First-principles data

Ge3STe2 in P1, #1, neutral Te monovacancy (site 2 of 4), 48-atom host supercell / HSE06 / calculated largest eigenvalue gap in the neighborhood of the Fermi level: 0.366 eV / calculated gap between the highest occupied and lowest unoccupied levels: 0.000 eV
Al2CoS4 in I4_1/amd, #141 / OFR2 (remark: not the ground state) / calculated largest eigenvalue gap in the neighborhood of the Fermi level: 0.730 eV / calculated gap between the highest occupied and lowest unoccupied levels: 0.730 eV
stannite copper cadmium germanium selenide, Ca on the Cd site, 1/4 substitution / HSE06 / calculated largest eigenvalue gap in the neighborhood of the Fermi level: 1.000 eV / calculated gap between the highest occupied and lowest unoccupied levels: 1.000 eV [experiment: undoped Cu2CdGeSe4 (I-42m): band gap 1.29 eV (300 K)]
lanthanum stannate pyrochlore, H on the O site (next to 4 La), 1/28 substitution / PBEsol / calculated largest eigenvalue gap in the neighborhood of the Fermi level: 2.768 eV / calculated gap between the highest occupied and lowest unoccupied levels: 0.000 eV [experiment: undoped La2Sn2O7 (pyrochlore, Fd-3m): band gap 4.5 eV]
ordered Cd0.75Zn0.25S0.5Te0.5 in Pm, #6, As on the S site (next to 4 Cd), 1/8 substitution / HSE06 / calculated largest eigenvalue gap in the neighborhood of the Fermi level: 1.408 eV / calculated gap between the highest occupied and lowest unoccupied levels: 0.000 eV
AsBeGeP in I2_12_12_1, #24, neutral Be-on-As antisite defect, 64-atom host supercell / HSE06 / calculated largest eigenvalue gap in the neighborhood of the Fermi level: 0.446 eV / calculated gap between the highest occupied and lowest unoccupied levels: 0.446 eV / net spin magnetic moment per cell: 1 μ_B / maximum spin magnetic moment on a single atom: 0.176 μ_B
Cd2MgSe6Zn3 in Cm, #8, Au on the Cd site (site 2 of 2), 1/6 substitution / SOGGA11 / calculated largest eigenvalue gap in the neighborhood of the Fermi level: 1.585 eV / calculated gap between the highest occupied and lowest unoccupied levels: 0.000 eV
ordered Mg0.4Cd0.6Se0.6Te0.4 in Cm, #8 / PBEsol0 / calculated largest eigenvalue gap in the neighborhood of the Fermi level: 1.803 eV / calculated gap between the highest occupied and lowest unoccupied levels: 1.803 eV
SrWO4 in C2/c, Ge substituting for W, 1 in 4 / TPSSh / calculated largest eigenvalue gap in the neighborhood of the Fermi level: 3.725 eV / calculated gap between the highest occupied and lowest unoccupied levels: 1.178 eV / net spin magnetic moment per cell: 2 μ_B / maximum spin magnetic moment on a single atom: 0.613 μ_B
tetradymite (Bi2STe2) in R-3m, #166, Mg on the Bi site, 1/14 substitution / HSE06+D3(BJ) / calculated largest eigenvalue gap in the neighborhood of the Fermi level: 0.671 eV / calculated gap between the highest occupied and lowest unoccupied levels: 0.000 eV [experiment: undoped Bi2STe2 (R-3m): band gap 0.22 eV (polycrystal, from the Seebeck coefficient against temperature)]
Cs4Au2AsSb in Amm2, neutral Au-on-Sb antisite, 32-atom cell / r²SCAN0 / calculated largest eigenvalue gap in the neighborhood of the Fermi level: 1.818 eV / calculated gap between the highest occupied and lowest unoccupied levels: 1.818 eV
Al5P2Sb3 in R3m / r²SCAN / calculated largest eigenvalue gap in the neighborhood of the Fermi level: 0.769 eV / calculated gap between the highest occupied and lowest unoccupied levels: 0.769 eV
lakargiite (calcium zirconium trioxide), Pb on the Ca site, 1/8 substitution / HSE06 / calculated largest eigenvalue gap in the neighborhood of the Fermi level: 4.645 eV / calculated gap between the highest occupied and lowest unoccupied levels: 4.645 eV
stannite-type CdCu2SnTe4, Fe on the Cu site, 12.5% Fe substitution / r²SCAN50 (remark: doubtful: the cells may be in different spin or electronic states, so their differences needn't come from the stated change) / calculated largest eigenvalue gap in the neighborhood of the Fermi level: 2.299 eV / calculated gap between the highest occupied and lowest unoccupied levels: 2.299 eV / net spin magnetic moment per cell: 3 μ_B / maximum spin magnetic moment on a single atom: 3.076 μ_B
cubic potassium metatantalate / HISS / calculated largest eigenvalue gap in the neighborhood of the Fermi level: 4.315 eV / calculated gap between the highest occupied and lowest unoccupied levels: 4.315 eV [experiment: band gap 3.5 eV (perovskite)]
Cs2PdTeO6 in P-3m1, neutral Kr interstitial, 30-atom cell / HSE06 / calculated largest eigenvalue gap in the neighborhood of the Fermi level: 3.652 eV / calculated gap between the highest occupied and lowest unoccupied levels: 3.652 eV
magnesium dititanate in C2/c, #15, vanadium on the Ti site, 1/12 substitution / r²SCAN50 / calculated largest eigenvalue gap in the neighborhood of the Fermi level: 7.663 eV / calculated gap between the highest occupied and lowest unoccupied levels: 7.663 eV / net spin magnetic moment per cell: 1 μ_B / maximum spin magnetic moment on a single atom: 0.834 μ_B [experiment: undoped MgTi2O5 (Cmcm): band gap 3.6 eV (298 K)]
ordered Rb0.5K0.5SnBi in P3m1, #156, neutral Rb-on-K antisite defect, 24-atom host supercell / PBE0+SOC / calculated largest eigenvalue gap in the neighborhood of the Fermi level: 0.374 eV / calculated gap between the highest occupied and lowest unoccupied levels: 0.374 eV
zinc-blende gallium monoarsenide in F-43m, #216 / LDA / calculated largest eigenvalue gap in the neighborhood of the Fermi level: 0.231 eV / calculated gap between the highest occupied and lowest unoccupied levels: 0.231 eV [experiment: band gap 1.43 eV (sphalerite, at Γ)]
2H-silver aluminium oxide, Co on the Al site, 1/8 substitution / PBEsol / calculated largest eigenvalue gap in the neighborhood of the Fermi level: 1.151 eV / calculated gap between the highest occupied and lowest unoccupied levels: 1.151 eV [experiment: undoped AgAlO2 (β, cristobalite type): band gap 2.95 eV]
In8TeS2Se5, sheet / HSE06 / calculated largest eigenvalue gap in the neighborhood of the Fermi level: 2.273 eV / calculated gap between the highest occupied and lowest unoccupied levels: 2.273 eV
Ge5Si8Sn in Cm, #8, neutral Sn-on-Ge antisite defect (next to 1 Ge, 1 Si and 2 Sn), 28-atom host supercell / HSE06 / calculated largest eigenvalue gap in the neighborhood of the Fermi level: 0.425 eV / calculated gap between the highest occupied and lowest unoccupied levels: 0.425 eV
BeS3Se3Zn5 in Cm, #8, Te on the S site (site 2 of 3), 1/9 substitution / r²SCANh / calculated largest eigenvalue gap in the neighborhood of the Fermi level: 2.958 eV / calculated gap between the highest occupied and lowest unoccupied levels: 2.958 eV
Cd3SSe2 in P3m1, neutral S vacancy (site 1 of 2), 36-atom cell / r²SCAN / calculated largest eigenvalue gap in the neighborhood of the Fermi level: 1.275 eV / calculated gap between the highest occupied and lowest unoccupied levels: 1.275 eV
I6VZr in P-31m, #162, Te on the I site, 1/18 substitution / r²SCAN (remark: not the ground state) / calculated largest eigenvalue gap in the neighborhood of the Fermi level: 0.359 eV / calculated gap between the highest occupied and lowest unoccupied levels: 0.359 eV
rhombohedral BiAlO3 in R3c, Cd substituting for Bi, 1 in 8 / HSE06 / calculated largest eigenvalue gap in the neighborhood of the Fermi level: 4.245 eV
Al2In3NP4 in Cm, #8, neutral Al monovacancy (next to 1 N), 30-atom host supercell / HSE06 / calculated largest eigenvalue gap in the neighborhood of the Fermi level: 0.972 eV / calculated gap between the highest occupied and lowest unoccupied levels: 0.000 eV
AlMg2N4Ta in Pmn2_1, #31, Se on the N site (site 3 of 3), 1/16 substitution / rev-vdW-DF2 / calculated largest eigenvalue gap in the neighborhood of the Fermi level: 3.066 eV / calculated gap between the highest occupied and lowest unoccupied levels: 0.000 eV
zinc fluorotitanate in P-31c, #163 / r²SCAN+D3(BJ)-ATM / calculated largest eigenvalue gap in the neighborhood of the Fermi level: 4.591 eV / calculated gap between the highest occupied and lowest unoccupied levels: 4.591 eV
Cd3Cl3P in Pm, #6, Li on the Cd site (site 2 of 3), 1/12 substitution / PBEsol / calculated largest eigenvalue gap in the neighborhood of the Fermi level: 0.887 eV / calculated gap between the highest occupied and lowest unoccupied levels: 0.000 eV [experiment: undoped Cd3Cl3P (phase not stated): optical gap 2.7 eV (UV-visible absorption)]
trigonal potassium lithium sulphate, Na on the Li site, 1/6 substitution / DD-r²SCANH / calculated largest eigenvalue gap in the neighborhood of the Fermi level: 10.04 eV / calculated gap between the highest occupied and lowest unoccupied levels: 10.04 eV
zinc-blende beryllium selenide, Sn on the Be site, 1/16 substitution / r²SCAN / calculated largest eigenvalue gap in the neighborhood of the Fermi level: 1.501 eV / calculated gap between the highest occupied and lowest unoccupied levels: 1.162 eV [experiment: undoped BeSe (F-43m): band gap 4.2 eV]